First-principles data

Q: What does DFT-HSE06 give for beta-TeO3 (+1.5% strain applied along the [0001] axis)?
A: The calculated E_g is 2.80 eV.
As measured, unstrained TeO3 (VF3-type rhombohedral (phase I, beta-TeO3), R-3c) has a band gap of 3.25 eV (powder).

Q: What does DFT-HSE06 give for Cs2PbSeSO8 [R3m]?
A: The calculated E_g is 5.35 eV.